Calculated properties

Crystal; Symmetry; Case; Method; Remark; Result; experiment
IrWO4; I41md, no. 109; +0.8% [100] uniaxial strain; r2SCAN; -; "electronic density of states near the Fermi level (within about 0.4 eV) 0.475 states/eV per atom; strain energy 0.592 meV per atom; longitudinal stress in uniaxial tension (+) or compression (−) 2.520 GPa"; -
UPd2Si2; I4/mmm, no. 139; -; PBEsol; -; "electronic density of states near the Fermi level (within about 0.4 eV) 1.468 states/eV per atom; maximum local spin moment 1.919 μ_B"; ordered moment 2.2 μB (for U, give or take 0.1, at 5 K, by neutron diffraction, on a single crystal)
Hf3TiSe5Te3; P3m1, no. 156; +0.8% [1-100] uniaxial strain; LDA; doubtful; electronic density of states near the Fermi level (within about 0.4 eV) 0.306 states/eV per atom; -
Al4NP2Sb; P1; -; HSE06; -; electronic density of states near the Fermi level (within about 0.4 eV) 0.089 states/eV per atom; -